Co5IrW2 (No. 38) was studied in GGA-PBEsol, where its density equals 15.01 g/cm³, its mean distance to the nearest neighbour equals 2.499 Å, its lattice constant a equals 4.112 Å, its lattice constant b equals 5.185 Å, its lattice constant c equals 8.870 Å and its mean distance from the W site to its 12 nearest neighbours equals 2.567 Å.
Within PBEsol0, GeSiO4 (P2) (on the lattice of TiSiO4) is found to have a calculated smallest direct gap of 5.864 eV.
Within LDA, AsTe (Fm-3m) is found to have a volume of 24 Å³ per atom.
Within GGA-PBE, CoNi4Y (No. 65) is found to have a density of states within about 0.2 eV of the Fermi level of 1.117 states/eV per atom, a spin polarisation near the Fermi level of -61.57 % and a largest spin moment on one atom of 1.493 μB.
Within BLYP, FePd2Pt (Fmmm) (spins alternating (010) planes) is found to have a calculated band gap of 0.0 eV.
CN5Nb3Ta3 (No. 99) was studied in r²SCAN, where its calculated band gap equals 0.0 eV.
Within MACE-MPA-0 (machine-learned potential), a two-dimensional structure of Br2Mn (both in-plane lattice constants changed by +1%) (remark: without LO-TO splitting) is found to have a highest zone-center phonon frequency of 210 cm⁻¹.
Within r²SCAN, C2K2Pd (No. 164) (lattice parameters set to Rb2PdC2 values) is found to have a calculated smallest direct gap of 1.463 eV. In the lab, unstrained C2K2Pd (P-3m1) shows a smallest direct gap of 2.55 eV (powder, diffuse reflectance).
Au3CuSn4 (P2/m) was studied in LDA, where its density of states within about 0.2 eV of the Fermi level equals 0.332 states/eV per atom.
Within r²SCAN, Ge3Sn (No. 186) (uniaxial strain ε = +3% along [0001]) is found to have a volume of 26 Å³ per atom.
Within PET-OMat-S (machine-learned potential), HfO4Sn (No. 65) (biaxially strained by -2.25% in the (001) plane) is found to have an energy relative to the unstrained cell of 13.22 meV/atom and a mean in-plane stress, positive in tension of -7.572 GPa.
Within GGA-PBE, S2Se2SnTi (No. 8) (uniaxial strain ε = -3.6% along [100]) is found to have a volume of 24 Å³ per atom.
Within GGA-PBEsol, L12 Pt3Sc is found to have a volume of 15 Å³ per atom. In experiments on it, the volume is 15.45 Å³/atom (diffraction).
γ′-Ni3Al (Pm-3m) (+2.4% uniaxial strain along [001], other dimensions held) was studied in GGA-PBE, where its density of states within about 0.2 eV of the Fermi level equals 0.891 states/eV per atom, its mean Fermi velocity equals 2.378 10⁵ m/s, its spin polarisation near the Fermi level equals -40.91 % and its largest spin moment on one atom equals 0.253 μB. In experiments on unstrained Ni3Al (cubic Cu3Au type (L1_2), Pm-3m), the ordered moment is 0.075 μB (for Ni, magnetisation).
LiPt7 (Fm-3m) was studied in LDA, where its density of states within about 0.2 eV of the Fermi level equals 1.125 states/eV per atom, its shear modulus (Hill average) equals 100.8 GPa, its Young's modulus (Hill average) equals 269.1 GPa, its elastic constant C11 equals 372.8 GPa, its elastic constant C12 equals 221.9 GPa and its elastic constant C44 equals 122.3 GPa.
Within PET-OMat-S (machine-learned potential), chalcopyrite CdSnAs2 (I-42d) is found to have a bulk modulus of 42 GPa.
Within GGA-PBE, L12 InLa3 (No. 221) ((110)-plane biaxial strain: +2%, cell clamped out of plane) is found to have a density of states within about 0.2 eV of the Fermi level of 1.521 states/eV per atom, an energy relative to the unstrained cell of 7.186 meV/atom and a mean in-plane stress, positive in tension of 1.616 GPa.
Within PET-OMat-S (machine-learned potential), zinc-blende CdO is found to have a volume of 17 Å³ per atom. As measured, CdO (Fm-3m) has a volume of 12.94 Å³/atom (diffraction).
Within LDA, Ni3Sb (No. 166) is found to have a density of states within about 0.2 eV of the Fermi level of 1.621 states/eV per atom, a mean Fermi velocity of 1.667 10⁵ m/s, a spin polarisation near the Fermi level of -58.76 % and a largest spin moment on one atom of 0.518 μB.
Within r²SCAN, Cs2F12HfNi3 (No. 166) is found to have a net magnetic moment of 0.1 μB per atom.
Within MACE-MPA-0 (machine-learned potential), AuInNi2Sb (No. 156) is found to have a volume of 17 Å³ per atom.
AsIn2P (No. 160) was studied in GGA-PBE (remark: without LO-TO splitting), where its highest zone-center phonon frequency equals 289 cm⁻¹.
Within GGA-PBE, monoclinic ClKO3 is found to have a calculated band gap of 5.5 eV. Experiment gives it a band gap of 8.0 eV (reflection and photoemission yield spectra).
Ba4Y2ScAlSe10 (Cm) was studied in HSE, where its calculated band gap equals 2.4 eV.